First-principles data

* Li₄AgCl₅ [R-3m, #166]: PBEsol formation energy -1.58 eV atom⁻¹
* Ta₂GaC MAX phase [P6₃/mmc, #194]: OFR2 DOS within ~0.2 eV of EF 0.378 states/eV per atom
* CaRe₂O₈ [P-3m1, #164]: r²SCAN+D3(BJ) atomic volume 15.8 A^3/atom
* CaLuNi₂As₂ [P-3m1, #164]: MS2 (remark: doubtful: it includes the strain energy of another functional's geometry) formation energy -0.90 eV atom⁻¹
* Ru₄NiPd₃Si₄ [I-42m, #121]: PET-OMat-S (machine-learned potential) formation energy -0.30 eV atom⁻¹
* VP₂ [C2/m, #12]: PET-OMAD-S (machine-learned potential) (remark: without LO-TO splitting) highest optical phonon frequency at Γ 447 cm^-1
* SrGeS₂ [R-3m, #166]: evGW0@r²SCAN calculated electronic band gap 2.48 eV
* Pt2SnPdSe8 [P-1]: rev-vdW-DF2 formation energy -0.34 eV atom⁻¹
* LaYBi₂ [R-3m, #166], +0.5% biaxial strain parallel to (10-10): PBEsol frequency of the lowest Γ-point optical mode (negative values denote imaginary frequencies) 83.62 cm^-1
* ScRhCu₂ [I4/mmm, #139]: PET-OMat-S (machine-learned potential) elastic tensor component C44 75.86 GPa, ν_VRH 0.322, speed of sound (longitudinal, polycrystalline) 5.068 km/s, vt (polycrystal) 2.597 km/s, Debye temperature from elastic wave velocities 356.8 K
* K3RbMgAs2 [R3m]: r2SCAN formation energy -0.54 eV atom⁻¹
* ordered Hg₀.₅Zn₀.₅S [R3m, #160]: PBEsol frequency of the lowest Γ-point optical mode (negative values denote imaginary frequencies) 21.32 cm^-1
* Lu₄Pd₃PtBi₄ [P-43m, #215]: HSE06 speed of sound (longitudinal, polycrystalline) 3.569 km/s, vt (polycrystal) 1.931 km/s, Debye temperature from elastic wave velocities 222.0 K
* MgZnCd₂Se₄ [Cm, #8]: PBEsol atomic volume 26.1 A^3/atom
* In₂CF₂ [P-3m1, #164]: HSE06 calculated electronic band gap 0.40 eV
* Li2MgCl2Br2 [Cmmm]: r2SCAN CBM effective mass 0.35 mₑ
* CaIrCoSi2 [I-4m2]: PET-OMat-S (machine-learned potential) formation energy -0.78 eV atom⁻¹
* YSc2InN [P4/mmm], +1.5% uniaxial strain along [110]: r2SCAN frequency of the lowest Γ-point optical mode (negative values denote imaginary frequencies) 111.9 cm^-1
* ordered Mg₀.₄Cd₀.₆Te [I-4m2, #119]: PBEsol (remark: doubtful) average ε∞ 7.303, orientationally averaged refractive index in the long-wavelength limit 2.702
* Cd2Hg2SeS2Te [Pm], -2% uniaxial strain along [010]: SevenNet-l3i5 (machine-learned potential) atomic volume 29.7 A^3/atom
* Mg₂SiO₄ [Cmc2₁, #36]: r²SCAN+D4 calculated electronic band gap 5.83 eV; vs experimental value: Mg2SiO4 (forsterite, Pnma): band gap = 8.4 eV (single crystal)
* InAl₃P₂SbAs [Amm2, #38]: GFN1-xTB (tight binding) atomic volume 23.0 A^3/atom
* Y₂ZrZn [P4mm, #99]: r2SCAN formation energy -0.10 eV atom⁻¹
* alpha-quartz SiO₂: SCAN+rVV10 atomic volume 12.3 A^3/atom; vs experimental value: volume = 12.58 Å³/atom (298 K, diffraction)
* NbAsS [Immm], -1.5% uniaxial strain along [001]: PBEsol+DMFT calculated electronic band gap 0.00 eV
* ZrCu2Ga [P4/mmm]: PET-OMAD-S (machine-learned potential) bulk modulus B 132 GPa
* ordered NbAs₀.₅P₀.₅ [Cm, #8]: PBEsol bulk modulus B 189 GPa
* HfZrS₂Se₂ [C2/m, #12]: r²SCAN+rVV10 (remark: without LO-TO splitting) highest optical phonon frequency at Γ 310 cm^-1
* Sr2CaAu3Si6 [C2/m]: HSE06 calculated electronic band gap 0.00 eV
* Ti₅W₃ [Cmmm, #65]: MS-PBEl DOS within ~0.2 eV of EF 1.202 states/eV per atom
* Sr₄OSe₃ [R-3m, #166]: PBEsol formation energy -2.15 eV atom⁻¹
* IrN₂ [P2₁/c, #14], uniaxial strain ∥ [010]: -2.4%: r2SCAN atomic volume 9.0 A^3/atom